First-principles data

3R-GaSe by HSE06 -> theoretical least direct gap 1.99 eV; vs measured: band gap = 2.0 eV
Rb2YbBeI6 (space group Cmc21) by HSE06 -> theoretical least direct gap 3.50 eV
LiCeNH2 (space group Cmcm) by HSE06 -> theoretical least direct gap 2.55 eV
CuBeGaTe3 (space group C2221) by HSE06 -> theoretical least direct gap 1.74 eV, density 5.64 g/cm³, energy above competing phases 20 meV/atom